DFT results

1. TaCuRhZn in I$\bar{4}$m2, tetragonal: SevenNet-l3i5 (machine-learned potential) shear modulus (Hill average) 23.57 GPa, Young's modulus (Hill average) 67.78 GPa, elastic constant C11 210.2 GPa, elastic constant C12 152.6 GPa, elastic constant C13 178.2 GPa, elastic constant C33 192.7 GPa
2. MgHgO2 in R-3m: RPA@r²SCAN (remark: doubtful: it includes the strain energy of another functional's geometry) formation energy -1.7 eV per atom
3. InAl$_3$N$_2$P$_2$ in P3m1, trigonal, keeping the GaAl$_3$N$_2$P$_2$ lattice: HISS computed band gap 1.0 eV
4. rock-salt zirconium(III) nitride in Fm$\bar{3}$m, cubic, +0.8% biaxial strain parallel to (110): r2SCAN density of states within about 0.2 eV of the Fermi level 0.326 states/eV per atom, mean Fermi velocity 10.31 10⁵ m/s, Drude plasma energy (mean over directions) 8.793 eV, resistivity times mean free path, ρλ (mean over directions) 6.804 10⁻¹⁶ Ω m², energy relative to the unstrained cell 2.309 meV/atom, mean in-plane stress, positive in tension 3.850 GPa [experimental value: ZrN (Fm-3m): plasma energy 7.35 eV (film, 295 K, Drude-Lorentz fit to published optical spectra)]
5. MnRuAs$_4$ in P2/m, monoclinic: r2SCAN net magnetic moment 0.4 μB per atom
6. ZrPt2S3Se3 in P3m1: r²SCAN+D3(BJ) (remark: without LO-TO splitting) highest zone-center phonon frequency 334 cm⁻¹
7. Ba2La2Cu2S4TeSe in Amm2: HSE06 (remark: doubtful: the cell and its end members may not have kept one structure) energy of mixing from BaLaCuS2Se and BaLaCuS2Te in the Cmcm structure 5.220 meV/atom
8. YCu4Ga in Cmmm: r²SCAN+SOC density of states within about 0.2 eV of the Fermi level 0.445 states/eV per atom
9. AuPt$_2$Zn in I$\bar{4}$m2, tetragonal: r²SCAN+D3(BJ) volume 15 Å³ per atom
10. SiTe in Fm-3m: LDA volume 23 Å³ per atom
11. LaP2O4I in P4/mmm: r2SCAN density of states within about 0.2 eV of the Fermi level 0.267 states/eV per atom
12. Hf$_2$Mo in P$\bar{3}$m1, trigonal: BEEF-vdW lowest optical phonon at the zone centre (negative if imaginary) 25.70 cm⁻¹
13. HfPd$_5$ in Cmmm, orthorhombic, keeping the VPd$_5$ lattice: HSE06 density of states within about 0.2 eV of the Fermi level 0.223 states/eV per atom
14. Ba2BiTaO6 in R-3, +1% biaxial strain in the (10-10) plane: HSE06 (remark: doubtful: the cells may differ in a second way, such as a distortion that only some of them made, so their differences needn't come from the stated change) computed band gap 3.5 eV [experimental value: Ba2BiTaO6 (R-3): band gap 3.2 eV (film, 40 nm, optical absorption)]
15. Cd2SnSiAs4 in I-4: HISS computed band gap 1.3 eV
16. Zn4SSeTe2 in I-42m: r²SCAN+D3(BJ)-ATM formation energy -0.7 eV per atom